Computed values

Crystal, Symmetry, Case, Theory, Remark, Result, experimental value
Mg3NbN3, Cmcm, -, PET-OMat-S (machine-learned potential), -, bulk modulus 106 GPa, -
In5RhSc, "P4/mmm, tetragonal", "uniaxial [100] strain of +1%, laterally clamped", v2-sregTM, -, density of electronic states g(E) within roughly 0.2 eV on either side of the Fermi level 0.331 states/eV per atom, -
PtS3Se3Sn2, "P3m1, trigonal", +1.6% biaxial strain parallel to (0001), r2SCAN+D3(BJ), -, volume 23.3 Å^3/atom, -
Ba2FePtO6, Fm-3m, "+1.6% biaxial strain in the (110) plane, other dimensions held", r2SCAN meta-GGA, -, net spin moment 0.60 μB per atom, -
SSc2Te2, "R-3m, rhombohedral", -1.6% biaxial strain parallel to (0001), rev-vdW-DF2, -, volume 24.7 Å^3/atom, -
ordered SrAgP0.5Sb0.5, "P-6m2, hexagonal", +3% biaxial strain parallel to (10-10), PET-OMAD-S (machine-learned potential), -, energy relative to the unstrained structure 12.91 meV atom⁻¹; mean in-plane stress σ_∥ (positive = tensile) 2.625 GPa, -
Fe2P2U, "P4/nmm, tetragonal", +1% biaxial strain parallel to (001), MS1, -, calculated E_gap 0.00 eV, -
OF2, Fm-3m, -, SevenNet-0 (machine-learned potential), doubtful: it includes the strain energy of another functional's geometry, enthalpy of formation 1.10 eV atom⁻¹, -
Co3Fe3Ni4, "P3m1, trigonal", -, MACE-MPA-0 (machine-learned potential), -, bulk modulus 177 GPa, -
BrCl3W, "C2/m, monoclinic", under an applied pressure of 1 GPa, r2SCAN+D3(BJ), -, longest Br bond length in the first coordination shell 2.645 Å; relative volume change -4.396 %, -
MgTe, "P4_2/mnm, tetragonal", +1% strain applied along the [100] axis, HSE06 hybrid DFT, -, onset energy of strong light absorption (abs. coeff. 10/μm) 4.195 eV; optical reflectance for 589 nm light 15.66 %; real part of the complex refractive index at 589 nm 2.310; extinction coefficient at 589 nm 0.000; real part of the complex refractive index at 193 nm 2.172; extinction coefficient at 193 nm 2.129, -
C6H8As2, "P2_1/c, monoclinic", under an applied pressure of 2 GPa, r2SCAN meta-GGA, -, CBM effective mass 0.38 m₀, -
ordered CaAl0.5Ga0.5SnH, "P3m1, trigonal", -, MACE-MPA-0 (machine-learned potential), -, enthalpy of formation -0.40 eV atom⁻¹, -
Fe4V3, "I4/mmm, tetragonal", -, DFT (PBEsol), doubtful, net spin moment 0.86 μB per atom, -
CoPd5, "Cmmm, orthorhombic", -, EAM (force field), -, volume 14.2 Å^3/atom, -
AlClSe, "Pmmn, orthorhombic", under an applied pressure of 2 GPa, TASK, -, calculated E_gap 2.58 eV, -
Ag2CoS4Sn, "I-4, tetragonal", -1% biaxial strain parallel to (001), MACE-MPA-0 (machine-learned potential), -, energy relative to the unstrained structure 0.609 meV atom⁻¹; mean in-plane stress σ_∥ (positive = tensile) -0.434 GPa, -
2H-ScCuO2, P63/mmc, -, DFT (PBEsol), -, volume 12.6 Å^3/atom, "volume 12.79 Å³/atom (300 K, diffraction)"
CsCl-type SrTe, Pm-3m, -, TPSS, -, volume 34.1 Å^3/atom, -
Al4V, "I4/m, tetragonal", -, BLYP, -, density of electronic states g(E) within roughly 0.2 eV on either side of the Fermi level 0.586 states/eV per atom, -
MgCdZnHgTe4, Pmm2, "+2% uniaxial strain along [010], other dimensions held", HSE06 hybrid DFT, -, calculated smallest direct gap 1.394 eV, -
AlAsIn4N4, "R3m, rhombohedral", +1.2% strain applied along the [0001] axis, r2SCAN meta-GGA, -, stress along the uniaxial loading direction (positive for tension) 2.474 GPa, -
C4H10, P21/c, at 4 GPa, r2SCAN+D3(BJ), -, volume 6.0 Å^3/atom, -
In3Zr5, "Cmmm, orthorhombic", -, HSE06 hybrid DFT, -, calculated E_gap 0.00 eV, -
B4Mn, "Immm, orthorhombic", parallel spins, DFT-LDA, -, density of electronic states g(E) within roughly 0.4 eV on either side of the Fermi level 0.219 states/eV per atom; electron spin polarization in an energy window around E_F 3.25 %; maximum site-projected spin moment 0.454 μB, -
TiY5Zn6, "Immm, orthorhombic", -, r2SCAN+D3(BJ)-ATM, -, density of electronic states g(E) within roughly 0.4 eV on either side of the Fermi level 0.780 states/eV per atom, -
C13H6F3I2N, "P2_12_12_1, orthorhombic", under an applied pressure of 6 GPa, rVV10, doubtful: the cell isn't fully relaxed, harmonic mean of the directional hole effective masses 1.242 m₀, -
LuO4Sc5Se4, "P-1, triclinic", -, r2SCAN meta-GGA, -, mass density 5.400 g cm⁻³; ⟨d_NN⟩ 2.335 Å; length of lattice vector a 5.771 Å; unit cell dimension b 6.753 Å; length of lattice vector c 7.312 Å; mean bond length between the O site and its 5 nearest neighbours 2.294 Å, -
CCuNO, "P2_1/m, monoclinic", "(001) plane strained biaxially by +1.5%, remaining dimensions unchanged", GW (G0W0 from HSE06), -, calculated smallest direct gap 5.373 eV, -
S2Se4Ti2W, "P3m1, trigonal", -, HSE06+D3(BJ), -, calculated smallest direct gap 1.253 eV, -
CP2S3Y6, "C2/m, monoclinic", shear strain of +4.5% between the [100] and [010] directions, DFT (PBEsol), -, density of electronic states g(E) within roughly 0.4 eV on either side of the Fermi level 0.249 states/eV per atom; energy relative to the unstrained structure 6.858 meV atom⁻¹; shear component of the stress tensor 2.398 GPa, -
GePbSn2, "P-6m2, hexagonal", +0.8% biaxial strain parallel to (10-10), HSE06 hybrid DFT, -, density of electronic states g(E) within roughly 0.2 eV on either side of the Fermi level 0.087 states/eV per atom, -